Simulation summary

monoclinic GaAlO3 in C2/m, start: r²SCAN; G0W0@r²SCAN; lowest direct r2SCAN+G0W0 bandgap: 6.30 eV; G₀W₀/r²SCAN gap difference E<sub>g</sub>(direct) − E<sub>g</sub>(fundamental): 0.13 eV; vs experiment: GaAlO3 (alloy, R-3c): band gap 6.45 eV (film, XPS energy-loss onset)
SrMg<sub>2</sub>N<sub>2</sub> in P-3m1, no. 164, start: r²SCAN; G0W0@r²SCAN; lowest direct r2SCAN+G0W0 bandgap: 3.35 eV; G₀W₀/r²SCAN gap difference E<sub>g</sub>(direct) − E<sub>g</sub>(fundamental): 0.00 eV
zircon-type ScPO4 in I41/amd; G0W0@r²SCAN; lowest direct r2SCAN+G0W0 bandgap: 8.29 eV; G₀W₀/r²SCAN gap difference E<sub>g</sub>(direct) − E<sub>g</sub>(fundamental): 0.27 eV
Na<sub>4</sub>BaO<sub>3</sub> in C2/m, no. 12, start: r²SCAN; G0W0@r²SCAN; lowest direct r2SCAN+G0W0 bandgap: 4.44 eV; G₀W₀/r²SCAN gap difference E<sub>g</sub>(direct) − E<sub>g</sub>(fundamental): 0.05 eV
rutile MgF<sub>2</sub> in P4<sub>2</sub>/mnm, no. 136; G0W0@r²SCAN; lowest direct r2SCAN+G0W0 bandgap: 12.54 eV; G₀W₀/r²SCAN gap difference E<sub>g</sub>(direct) − E<sub>g</sub>(fundamental): 0.00 eV; vs experiment: band gap 12.2 eV
Ba<sub>3</sub>GeO<sub>5</sub> in P4/ncc, no. 130, start: r²SCAN; G0W0@r²SCAN; lowest direct r2SCAN+G0W0 bandgap: 5.33 eV; G₀W₀/r²SCAN gap difference E<sub>g</sub>(direct) − E<sub>g</sub>(fundamental): 0.01 eV
alpha-quartz SiO2 in P3221, start: r²SCAN; G0W0@r²SCAN; lowest direct r2SCAN+G0W0 bandgap: 10.06 eV; G₀W₀/r²SCAN gap difference E<sub>g</sub>(direct) − E<sub>g</sub>(fundamental): 0.31 eV; vs experiment: SiO2 (P42/mnm): optical gap 8.75 eV (single crystal, 290 K, optical absorption threshold)
CsAlSe2 in C2/c, start: r²SCAN; G0W0@r²SCAN; lowest direct r2SCAN+G0W0 bandgap: 4.77 eV; G₀W₀/r²SCAN gap difference E<sub>g</sub>(direct) − E<sub>g</sub>(fundamental): 0.01 eV